1. titanium(III) orthophosphate [Cmcm, orthorhombic]: DFT-PBEsol volume 11 Å³ per atom; vs observed: volume 11.09 Å³/atom (diffraction)
2. AgFeMnO4 [Imma, orthorhombic]: PET-OMat-S (machine-learned potential) (remark: not the ground state) volume 12 Å³ per atom
3. ScTaAl2 [Pmn2_1, orthorhombic], +1% biaxial strain parallel to (001): DFT-PBEsol volume 19 Å³ per atom
4. Ga2B3N3P2 [Cm, monoclinic], under an applied pressure of 5 GPa: DFT (r2SCAN) volume 10 Å³ per atom
5. chalcopyrite CuTlSe2: WC volume 26 Å³ per atom; vs observed: volume 24.81 Å³/atom (diffraction)
6. LiNiO2 [C2/m], +3% biaxial strain in the (100) plane: MACE-MPA-0 (machine-learned potential) volume 9 Å³ per atom
7. Li2H6SeSO10 [P1, triclinic], +1.6% biaxial strain parallel to (010): MACE-MPA-0 (machine-learned potential) volume 11 Å³ per atom
8. GeSi11 [Cm, monoclinic], +2.4% biaxial strain parallel to (001): PET-MAD-S 1.6 (machine-learned potential) volume 21 Å³ per atom
9. Si2GeO6 [C222, orthorhombic], under an applied pressure of 10 GPa: PBEsol+D3(BJ) (remark: doubtful: it relaxed to a cell whose proportions differ from the given one's by over 8%) volume 13 Å³ per atom
10. Ni3Sn2Sb2 [C2/m]: MACE-MPA-0 (machine-learned potential) volume 19 Å³ per atom
11. GdV6Ge4Si2 [P6/mmm, hexagonal]: PBE+U volume 15 Å³ per atom
12. Sr2PdZnSi6 [Cm, monoclinic], under an applied pressure of 5 GPa: revPBE volume 18 Å³ per atom
13. AgLiClBr [P3m1, trigonal], +2% biaxial strain parallel to (10-10): PET-OMAD-S (machine-learned potential) volume 25 Å³ per atom
14. ordered In0.5Al0.5Sb [P-4m2, tetragonal]: PET-MAD-S 1.6 (machine-learned potential) volume 32 Å³ per atom
15. NaPF4 [R-3m, rhombohedral]: DFT (r2SCAN) volume 12 Å³ per atom
16. B2 RuGa [Pm-3m]: DFT-PBEsol volume 13 Å³ per atom; vs observed: volume 13.64 Å³/atom (diffraction)